Calculated properties

- Pd3Mg2Sb in P-3m1: HSE06 cell volume per atom 16.6 Å3/atom
- Ga4Au2YCa in Amm2: HSE06 (remark: doubtful: it includes the strain energy of another functional's geometry) formation energy per atom -0.67 eV/atom
- VPd3 in Pm-3m: SevenNet-l3i5 (machine-learned potential) (remark: without LO-TO splitting) highest phonon wavenumber at q = 0 (without LO–TO splitting) 228 cm⁻¹
- NbTiSi in P4/nmm: HSE06 calculated band gap 0.00 eV
- Sr4GeS5 in I4/mmm: PBEsol (remark: without LO-TO splitting) highest phonon wavenumber at q = 0 (without LO–TO splitting) 302 cm⁻¹
- TlAl2Ir3Mn3Ta3 in Imm2, (001) biaxial strain, ε = -2.25%: HISS calculated smallest direct gap 1.667 eV, strain energy 20.81 meV atom⁻¹, mean biaxial stress (tension positive) -10.31 GPa
- Al2Ir3Ta in P4/mmm: optPBE-vdW (remark: without LO-TO splitting) highest phonon wavenumber at q = 0 (without LO–TO splitting) 384 cm⁻¹
- Li7O2Cl3 in I4/mmm: WC (remark: doubtful) hole conductivity effective mass (directional harmonic mean) 1.637 mₑ
- GaAlN2 in R3m, +2% biaxial strain in the (10-10) plane: HSE06 calculated smallest direct gap 3.540 eV
- TaCs2OBr5 in I4mm: HSE06 calculated band gap 3.08 eV
- CuNi2Mg3 in Cmmm: HSE06 formation energy per atom -0.13 eV/atom
- VTiGe in Pmm2: HSE06 calculated band gap 0.00 eV
- Al3Sc2La in P4/mmm: PET-OMat-S (machine-learned potential) formation energy per atom -0.41 eV/atom
- RhMo in P-6m2: PET-OMAD-S (machine-learned potential) (remark: without LO-TO splitting) highest phonon wavenumber at q = 0 (without LO–TO splitting) 176 cm⁻¹
- MgTa2Sn in P4/mmm, on the lattice of MgZr2Sn: HSE06 calculated band gap 0.00 eV
- GaAsSSe3 in P1: PBEsol lowest ω_opt(Γ) (< 0 if imaginary) 40.85 cm⁻¹
- Cu8PtNi in P4/m, (001) biaxial strain, ε = -0.8%: r2SCAN (remark: doubtful) D(E) averaged from about 0.2 eV below to about 0.2 eV above EF 0.424 states/eV per atom
- Zn4Nb3Hf in I4/mmm: HSE06 lowest ω_opt(Γ) (< 0 if imaginary) 50.57 cm⁻¹
- IrRu7 in Fmm2: MACE-MPA-0 (machine-learned potential) lowest ω_opt(Γ) (< 0 if imaginary) 119.3 cm⁻¹
- Ga2CdBa2O6 in C2/m: r²SCAN+D3(BJ)-ATM (remark: doubtful) hole conductivity effective mass (directional harmonic mean) 1.294 mₑ
- CuLuYO2 in I4mm: r2SCAN cell volume per atom 17.0 Å3/atom
- AlRu3Ta2 in P4/mmm: PBEsol elastic stiffness coefficient c33 383.1 GPa, elastic stiffness coefficient c44 106.3 GPa, polarization-averaged intraband plasma energy 3.990 eV, ħω_p,ab 4.777 eV, intraband plasma energy for polarisation parallel to the c axis 1.458 eV, direction-averaged ρλ 12.19 10⁻¹⁶ Ω m²
- Ga2AsBi in R3m: HSE06 D(E) averaged from about 0.2 eV below to about 0.2 eV above EF 0.038 states/eV per atom
- IrTi3 in Immm: PBEsol (remark: without LO-TO splitting) highest phonon wavenumber at q = 0 (without LO–TO splitting) 299 cm⁻¹
- PtBaF6 in R-3m: LDA+SOC CBM effective mass 1.53 mₑ
- ScS in P6_3/mmc: r2SCAN cell volume per atom 18.0 Å3/atom; vs experiment: ScS (Fm-3m): volume 17.23 Å³/atom (diffraction)
- AuTi4C2Sb in P-6m2: vdW-DF2 formation energy per atom -0.62 eV/atom
- Li2Ca4PNSe2 in I4/mmm: PBEsol formation energy per atom -1.21 eV/atom
- BSF in P2_1/m: r²SCAN+D3(BJ) cell volume per atom 15.1 Å3/atom
- Al4BAs5 in R3m: GFN1-xTB (tight binding) isotropic shear modulus μ (Hill approximation) 25.70 GPa, Hill Young's modulus EH 69.59 GPa, elastic stiffness coefficient c11 114.7 GPa, elastic stiffness coefficient c12 64.67 GPa, elastic stiffness coefficient c13 51.58 GPa, elastic stiffness coefficient c33 151.0 GPa
- Zn2RuZr in P4/mmm: vdW-DF-cx cell volume per atom 15.6 Å3/atom
- Al4CdZnO8 in C2/m: HISS calculated band gap 5.57 eV